According to hybrid DFT (HSE06), CCaCsFO₃ (P6̄m2, no. 187) (at the lattice parameters of CsSrCO₃F) has a theoretical band gap of 5.85 eV.

At the HISS level, C₃TaTiW (P6̄, no. 174) shows a theoretical band gap of 0.00 eV.

At the DFT (LDA) level, AgAu₃Ti₂ (P4mm, no. 99) (at the lattice parameters of Sc₂Au₃Ag) shows a theoretical band gap of 0.00 eV.

At the DFT (r2SCAN) level, TlSe-type In₀.₅Ga₀.₅Te (I4/mcm, no. 140) (+2% equibiaxial strain in (110), other strain components zero) shows a theoretical band gap of 0.22 eV.

At the LC-ωPBE level, Li3LaSb2 (P-3m1) (on the lattice of Li3LaBi2) shows a theoretical band gap of 4.21 eV.

According to DFT (LDA), Cd₄S₃SeTe₂Zn₂ (C2, no. 5) has a theoretical band gap of 0.34 eV.

According to DFT (r2SCAN), InN₃ScY (P3m1, no. 156) (biaxially strained by -0.75% in the (101̄0) plane) has a theoretical band gap of 1.54 eV.

According to hybrid DFT (HSE06), AlGaN₄Sc₂ (P4/mmm, no. 123) (at 5 GPa) has a theoretical band gap of 1.68 eV.

When HgTe (F-43m) is measured, the band gap is 0.0 eV (300 K). According to hybrid DFT (HSE06), HgTe (Pmmn) has a theoretical band gap of 0.48 eV.

At the r2SCAN+SOC level, ordered Ba₀.₅Sr₁.₅Zn (P4mm, no. 99) (uniaxial [001] strain of +2%, laterally clamped) shows a theoretical band gap of 0.00 eV.

At the mBEEF level, Ti3Ge (Pm-3n) shows a theoretical band gap of 0.00 eV.

At the DFT-PBEsol level, As₃Ca₂Ge₂P (C2, no. 5) shows a theoretical band gap of 0.31 eV.

According to r2SCAN+SOC, CsK2Rb2F5 (C2/m) has a theoretical band gap of 6.42 eV.

At the HSE06+D3(BJ) level, SSbScSeTe (Cm, no. 8) shows a theoretical band gap of 0.94 eV.

Experiment gives AlCu (C2/m) a band gap of 0 eV (metallic, no gap). At the mBEEF level, AlCu (P4mm, no. 99) shows a theoretical band gap of 0.00 eV.

At the DFT (r2SCAN) level, Ti2Ta3 (C2/m) shows a theoretical band gap of 0.00 eV.

At the DSH level, Al₂As₃Ga (C222, no. 21) (at the lattice parameters of GaAl₂P₃) shows a theoretical band gap of 1.99 eV.

According to DFT (LDA), chalcopyrite N₂SnZn (+1% uniaxial deformation along [001]) (remark: doubtful: the gap is so narrow that the bands may be crossed or inverted) has a theoretical band gap of 0.05 eV.

At the hybrid DFT (HSE06) level, Al₃CoNiRu (P4mm, no. 99) shows a theoretical band gap of 0.00 eV.

At the HISS level, Hf2ZrRuN4 (P4mm) shows a theoretical band gap of 0.00 eV.

At the hybrid DFT (HSE06) level, CdS₃TeZn₃ (P3m1, no. 156) (at 2 GPa) shows a theoretical band gap of 1.16 eV.

According to hybrid DFT (HSE06), antifluorite SiSr₂ (biaxially strained by +0.8% in the (001) plane) has a theoretical band gap of 0.77 eV.

At the hybrid DFT (HSE06) level, MoRu₄Ti₃ (Pmmm, no. 47) shows a theoretical band gap of 0.00 eV.

At the DFT-PBEsol level, Na2SrGeI6 (R3) shows a theoretical band gap of 2.96 eV.

In experiments on unstrained Cu2K2S4Th (C2/m), the optical gap is 2.17 eV (at an unstated temperature, by optical spectroscopy). According to CAM-B3LYP+SOC, Cu₂K₂S₄Th (C2/m, no. 12) (biaxially strained by +1.5% in the (100) plane) has a theoretical band gap of 4.94 eV.

According to rev-vdW-DF2, Y2Pt3PdAl2 (P3m1) has a theoretical band gap of 0.00 eV.

Experiment gives unstrained O2Ti (anatase, I41/amd) a band gap of 3.14 eV (powder, single-beam photoacoustic spectroscopy). At the hybrid DFT (HSE06) level, anatase O₂Ti (biaxially strained by -0.8% in the (001) plane) shows a theoretical band gap of 3.66 eV.

According to DFT-PBEsol, NbO₃Tl (R3m, no. 160) has a theoretical band gap of 1.20 eV.

According to hybrid DFT (HSE06), Br₆LiRb₂Rh (P3̄m1, no. 164) (+2% uniaxial deformation along [112̄0]) has a theoretical band gap of 2.80 eV.

In the lab, unstrained BaNi2P2 (I4/mmm) shows a band gap of 0 eV (a metal, no gap). According to HSE12, BaNi₂P₂ (I4/mmm, no. 139) (biaxially strained by +1.2% in the (001) plane) has a theoretical band gap of 0.00 eV.

Experimentally, unstrained PbTe (rock salt, Fm-3m) has a band gap of 0.19 eV (4 K, earlier experiment). At the PBEsol0 level, PbTe (P6₃/mmc, no. 194) (-0.8% uniaxial deformation along [112̄0]) shows a theoretical band gap of 0.86 eV.

According to vdW-DF3-opt2, AgInZr (P6₃/mmc, no. 194) has a theoretical band gap of 0.00 eV.